Calculations on Ga1 S1 in R-3m with r2SCAN+rVV10 yield a lattice constant a of 3.589 Å, a lattice constant c of 23.23 Å, a density of 3.915 g/cm³ and a mean distance to the nearest neighbour of 2.331 Å. Measurements on it find a = 3.605, c = 23.45 Å (3-layer polytype, powder X-ray diffraction). Measurements on Ga1 S1 (P63/mmc) find a density of 3.86 g/cm³ (298 K).